Computed values

formula; space group; system; theory; result; expt.
beryllium silicon nitride; P-6m2, no. 187; -; DFT-PBE; "lattice constant a 2.928 Å; c-axis lattice parameter 5.210 Å; mass density 2.795 g/cm3; average nearest-neighbor distance 1.690 Å; shortest interatomic distance involving Be 1.690 Å"; BeSiN2 (wurtzite, P63mc): density 3.24 g/cm³ (calculated from lattice parameters, X-ray)
W6Ag; Fmmm, no. 69; biaxial ε∥ = -1.6%, (100) plane; DFT-PBEsol; "lattice constant a 3.205 Å; length of lattice vector b 4.365 Å; c-axis lattice parameter 31.21 Å; mass density 18.42 g/cm3; average nearest-neighbor distance 2.706 Å; shortest center-to-vertex distance in the Ag coordination polyhedron 2.708 Å"; -
ordered Sc0.5In0.5N; R-3m, no. 166; biaxial ε∥ = +3%, (10-10) plane; DFT-PBEsol; "lattice constant a 3.236 Å; c-axis lattice parameter 16.04 Å; mass density 6.293 g/cm3; average nearest-neighbor distance 2.241 Å; shortest center-to-vertex distance in the N coordination polyhedron 2.226 Å; maximum first-shell bond length around nitrogen 2.391 Å"; -
EuRh3Ge2; Imma, no. 74; -; PBE+U; "lattice constant a 7.439 Å; length of lattice vector b 9.980 Å; c-axis lattice parameter 5.760 Å"; -
In2Ga4P3As3; P3m1, no. 156; -; DFT-PBE; "lattice constant a 4.066 Å; c-axis lattice parameter 20.26 Å; mass density 4.730 g/cm3; average nearest-neighbor distance 2.480 Å"; -
rutile SnO2; P42/mnm; +1% biaxial strain in the (001) plane; DFT-PBE; "lattice constant a 4.880 Å; c-axis lattice parameter 3.221 Å; mass density 6.524 g/cm3; average nearest-neighbor distance 2.091 Å; shortest center-to-vertex distance in the Sn coordination polyhedron 2.091 Å; maximum first-shell bond length around tin 2.117 Å"; "unstrained SnO2 (cassiterite, P42/mnm): density 7.02 g/cm³; unstrained SnO2 (tetragonal, P42/mnm): a = 4.761, c = 3.201 Å (polycrystal, minority phase in sintered SnTe pellet, powder XRD Rietveld)"
beta-zirconium; -; at 0.5 GPa; DFT-r2SCAN; "lattice constant a 3.573 Å; mass density 6.642 g/cm3; average nearest-neighbor distance 3.094 Å; shortest center-to-vertex distance in the Zr coordination polyhedron 3.094 Å; maximum first-shell bond length around zirconium 3.094 Å; (V − V0)/V0 -0.555 %"; "Zr (β, Im-3m) at ambient pressure: density 6.41 g/cm³ (high-temperature phase); Zr (β, bcc, Im-3m) at ambient pressure: a = 3.61 Å (above 840 C)"
MoTe2; -; sheet; DFT-PBEsol; "lattice constant a 3.490 Å; average nearest-neighbor distance 2.706 Å; vertical height h between the lowest and highest atoms 3.611 Å"; -
C54-titanium disilicide; -; -; DFT-PBE; "lattice constant a 4.804 Å; length of lattice vector b 8.265 Å; c-axis lattice parameter 8.569 Å; mass density 4.062 g/cm3; average nearest-neighbor distance 2.543 Å; shortest center-to-vertex distance in the Ti coordination polyhedron 2.559 Å"; a = 4.8, b = 8.27, c = 8.55 Å (quoted from Rosenkranz and Frommeyer, on the paper's own axes), density 4.13 g/cm³ (pycnometry)
yttrium niobate; Cmmm, no. 65; -; DFT-PBE; "lattice constant a 6.946 Å; length of lattice vector b 7.175 Å; c-axis lattice parameter 3.243 Å; mass density 5.051 g/cm3; average nearest-neighbor distance 2.034 Å"; YNbO4 (C2/c): density 5.52 g/cm³
Pt3NiGeSi3; Pm, no. 6; at 16 GPa; DFT-PBE; "lattice constant a 5.422 Å; length of lattice vector b 3.496 Å; c-axis lattice parameter 5.839 Å; mass density 12.02 g/cm3; average nearest-neighbor distance 2.354 Å"; -
PZT 50/50; P4mm, no. 99; -; DFT-PBE; "lattice constant a 5.662 Å; c-axis lattice parameter 4.443 Å; mass density 7.573 g/cm3; average nearest-neighbor distance 2.042 Å; maximum first-shell bond length around zirconium 2.101 Å"; -
ordered ZnS0.5Se0.5; P3m1, no. 156; under uniaxial strain of -0.5% in the [0001] direction; DFT-PBEsol; "lattice constant a 3.890 Å; c-axis lattice parameter 19.00 Å; mass density 4.838 g/cm3; average nearest-neighbor distance 2.360 Å; shortest center-to-vertex distance in the S coordination polyhedron 2.312 Å; maximum first-shell bond length around sulfur 2.357 Å"; -
Dy3Fe6Si2; Im-3m, no. 229; -; DFT-PBE; lattice constant a 8.810 Å; -
TiCd; P4/nmm, no. 129; -; DFT-PBE; "lattice constant a 2.906 Å; c-axis lattice parameter 9.084 Å; mass density 6.941 g/cm3; average nearest-neighbor distance 2.871 Å"; a = 2.904 Å (TiCu type (B11))
ordered NaCl0.8Br0.2; R-3m, no. 166; biaxial ε∥ = -2.25%, (0001) plane; DFT-PBEsol; "lattice constant a 3.911 Å; c-axis lattice parameter 49.99 Å; mass density 2.532 g/cm3; average nearest-neighbor distance 2.796 Å; shortest center-to-vertex distance in the Na coordination polyhedron 2.785 Å; maximum first-shell bond length around sodium 2.894 Å"; -
B4N3P; Pmm2, no. 25; under uniaxial strain of +2.4% in the [010] direction; DFT-PBEsol; "lattice constant a 2.710 Å; length of lattice vector b 5.641 Å; c-axis lattice parameter 3.821 Å; mass density 3.304 g/cm3; average nearest-neighbor distance 1.639 Å; shortest center-to-vertex distance in the N coordination polyhedron 1.578 Å"; -
SrPdO2; P4/mmm; -; DFT-PBEsol; "lattice constant a 4.044 Å; c-axis lattice parameter 3.390 Å; mass density 6.772 g/cm3; average nearest-neighbor distance 2.176 Å; shortest center-to-vertex distance in the O coordination polyhedron 2.022 Å; maximum first-shell bond length around oxygen 2.022 Å"; -
layered perovskite Sr2MoO4; -; -; DFT-PBEsol; "lattice constant a 3.879 Å; c-axis lattice parameter 12.85 Å; mass density 5.759 g/cm3; average nearest-neighbor distance 2.119 Å; shortest center-to-vertex distance in the O coordination polyhedron 1.939 Å; maximum first-shell bond length around oxygen 2.100 Å"; a = 3.92, c = 12.84 Å (K2MgF4 type)
Sc2AlN3; P-3m1; +1.2% uniaxial strain along [0001]; DFT-PBE; "lattice constant a 3.100 Å; c-axis lattice parameter 7.644 Å; mass density 4.149 g/cm3; average nearest-neighbor distance 2.180 Å; shortest center-to-vertex distance in the Al coordination polyhedron 2.125 Å; maximum first-shell bond length around aluminum 2.125 Å"; -
SrFeGe; Cmcm; -; DFT-PBE; "lattice constant a 4.229 Å; length of lattice vector b 7.309 Å; c-axis lattice parameter 18.87 Å"; -
Sc2GeSiO7; Cm, no. 8; -; DFT-PBEsol; "lattice constant a 6.462 Å; length of lattice vector b 8.605 Å; c-axis lattice parameter 4.821 Å; mass density 3.838 g/cm3; average nearest-neighbor distance 1.752 Å; angle between the a and c axes of the conventional cell 102.4 deg"; -
YSc4N5; R-3m, no. 166; under uniaxial strain of +1% in the [0001] direction; DFT-PBEsol; "lattice constant a 3.213 Å; c-axis lattice parameter 39.81 Å; mass density 4.742 g/cm3; average nearest-neighbor distance 2.271 Å; shortest center-to-vertex distance in the Y coordination polyhedron 2.361 Å; maximum first-shell bond length around yttrium 2.361 Å"; -
LiBiTi2O6; P4/mmm, no. 123; -; DFT-PBE; "lattice constant a 3.873 Å; c-axis lattice parameter 7.829 Å; mass density 5.764 g/cm3; average nearest-neighbor distance 2.087 Å"; -
SiGe7; Pmm2; +0.5% biaxial strain in the (001) plane; DFT-PBE; "lattice constant a 4.059 Å; length of lattice vector b 13.37 Å; c-axis lattice parameter 6.973 Å; mass density 4.707 g/cm3; average nearest-neighbor distance 2.468 Å; shortest center-to-vertex distance in the Si coordination polyhedron 2.409 Å"; -
ordered NiGe0.25Si0.75; Pmc21, no. 26; -; DFT-PBEsol; "lattice constant a 3.342 Å; length of lattice vector b 11.18 Å; c-axis lattice parameter 5.200 Å; mass density 6.695 g/cm3; average nearest-neighbor distance 2.281 Å"; -
MoRu3; Imm2; +0.75% uniaxial strain along [001]; DFT-PBEsol; "lattice constant a 2.711 Å; length of lattice vector b 8.595 Å; c-axis lattice parameter 4.741 Å; mass density 12.00 g/cm3; average nearest-neighbor distance 2.645 Å; shortest center-to-vertex distance in the Ru coordination polyhedron 2.642 Å"; -
hcp yttrium; -; at 3 GPa; DFT-PBEsol; "lattice constant a 3.509 Å; c-axis lattice parameter 5.490 Å; mass density 5.043 g/cm3; average nearest-neighbor distance 3.412 Å; shortest center-to-vertex distance in the Y coordination polyhedron 3.412 Å; maximum first-shell bond length around yttrium 3.509 Å"; "Y (P63/mmc) at ambient pressure: density 4.47 g/cm³; Y (hcp, P63/mmc) at ambient pressure: a = 3.64, c = 5.74 Å (298 K)"
Sr4Ni6MoO16; Fmm2, no. 42; -; PBE+U; "lattice constant a 13.84 Å; length of lattice vector b 13.86 Å; c-axis lattice parameter 9.820 Å"; -
ordered Hf0.5Zr0.5Se2; I-4m2, no. 119; -; DFT-PBEsol; "lattice constant a 5.271 Å; c-axis lattice parameter 10.92 Å; mass density 6.409 g/cm3; average nearest-neighbor distance 2.631 Å; shortest center-to-vertex distance in the Zr coordination polyhedron 2.638 Å; maximum first-shell bond length around zirconium 2.657 Å"; -
CaCrSiO5; C2/c, no. 15; -; PBE+U; "lattice constant a 6.605 Å; length of lattice vector b 8.738 Å; c-axis lattice parameter 6.992 Å; angle between the a and c axes of the conventional cell 114.4 deg"; -
FePt2Ni; Pmmm, no. 47; under uniaxial strain of -2.4% in the [001] direction; DFT-PBEsol; "lattice constant a 2.678 Å; length of lattice vector b 3.688 Å; c-axis lattice parameter 5.255 Å; mass density 16.14 g/cm3; average nearest-neighbor distance 2.617 Å; shortest center-to-vertex distance in the Fe coordination polyhedron 2.628 Å"; unstrained FePt2Ni (ferronickelplatinum, P4/mmm): density 15.39 g/cm³